DFT results

monoclinic Ge₂H₄O₂SSe (Pc) by GAM → electron effective mass 0.72 electron masses
monoclinic BiAs₅S₂Te₇ (Cm) by rVV10 → volume 29.1 Å³ per atom
Mg4In3Sn (P4/mmm) by AM05 (remark: doubtful) → density of states within about 0.2 eV of the Fermi level 0.413 states/eV per atom
orthorhombic lithium metasilicate (Li₂SiO₃) (Cmc2₁), +2.4% strain applied along the [010] axis by PET-MAD-S 1.6+D3(BJ) (machine-learned potential) → volume 9.6 Å³ per atom; vs observed: unstrained Li2SiO3 (Cmc21): volume 9.84 Å³/atom (diffraction)
trigonal RbTlAg₂Te₂ (P-3m1) by PBEsol → calculated smallest direct gap 0.318 eV
tetragonal La₂Pd₄Al₃Si (P-4m2) by PBEsol (remark: doubtful) → density of states within about 0.2 eV of the Fermi level 0.652 states/eV per atom
orthorhombic CH₄N₂O (Pnma) by HSE06+BSE → binding energy of the lowest direct exciton 2.433 eV, energy of the lowest bright exciton 5.429 eV, refractive index at 589 nm with excitons 1.686
Ag2PdAu9 (C2/m) by EAM (force field) → bulk modulus 161 GPa
C2P2O6S2 (C2/c), at 6 GPa by HSE06+D3(BJ) → calculated band gap 2.76 eV
orthorhombic YGaS₃ (Pnma) by r²SCAN → formation energy -1.51 eV per atom
Mg4LaAl3 (P4/mmm), -3% biaxial strain in the (100) plane by LDA → density of states within about 0.2 eV of the Fermi level 0.347 states/eV per atom, energy relative to the unstrained cell 12.68 meV/atom, mean in-plane stress, positive in tension -3.214 GPa
orthorhombic BaSrPt₂Pb₆ (Amm2) by PET-OMAD-S (machine-learned potential) → formation energy -0.40 eV per atom
PtCu5Ti4 (P3m1) by MACE-MPA-0 (machine-learned potential) → elastic constant C44 30.19 GPa, Poisson's ratio (Hill average) 0.441
tetragonal MnNi₅P (P4/mmm) by PBEsol → magnetic moment 0.60 μB per atom
tetragonal dichromium boride (Cr₂B) (I4/mcm), biaxially strained by +1% in the (001) plane by MS-PBEl → density of states within about 0.2 eV of the Fermi level 0.746 states/eV per atom, energy relative to the unstrained cell 3.035 meV/atom, mean in-plane stress, positive in tension 5.355 GPa
orthorhombic Nb₃Rh (Cmcm) by r²SCAN → density of states within about 0.2 eV of the Fermi level 0.651 states/eV per atom, shear modulus (Hill average) 73.19 GPa, Young's modulus (Hill average) 196.3 GPa, Poisson's ratio (Hill average) 0.341, longitudinal speed of sound in a polycrystal 5.665 km/s, transverse speed of sound in a polycrystal 2.783 km/s
triclinic CsRbLi₂GeO₄ (P-1) by MACE-MPA-0+D3(BJ) (machine-learned potential) (remark: without LO-TO splitting) → highest zone-center phonon 713 cm⁻¹
orthorhombic thallium lead iodide (TlPbI₃) (Cmcm) by HSE06@PBE → calculated smallest direct gap 2.771 eV; vs observed: band gap 2.3 eV
tetragonal CaFe₂Si₂ (I4/mmm), pressure: 2 GPa by PBEsol+DMFT → largest lasting moment of a d shell in the paramagnet 1.111 μB, largest instantaneous moment of a d shell 1.992 μB, mass enhancement of the quasiparticles 2.474
trigonal MoSiO₂ (P3m1) by PBEsol+DMFT → largest lasting moment of a d shell in the paramagnet 0.102 μB, largest instantaneous moment of a d shell 1.626 μB, mass enhancement of the quasiparticles 1.103
orthorhombic Ti₃VC₃ (Cmcm) by LDA (remark: doubtful: it includes the strain energy of another functional's geometry) → formation energy -0.75 eV per atom
β-Y₂NCl₃, +2.4% strain applied along the [010] axis by PET-OMAD-S (machine-learned potential) → energy relative to the unstrained cell 3.296 meV/atom, uniaxial stress, positive in tension 1.961 GPa
monoclinic Sr₂HfPtO₆ (C2/m), pressure: 10 GPa by SevenNet-0 (machine-learned potential) → volume 12.6 Å³ per atom
ZrAgGe (I4/mmm) by SCAN (remark: doubtful: it includes the strain energy of another functional's geometry) → formation energy -0.57 eV per atom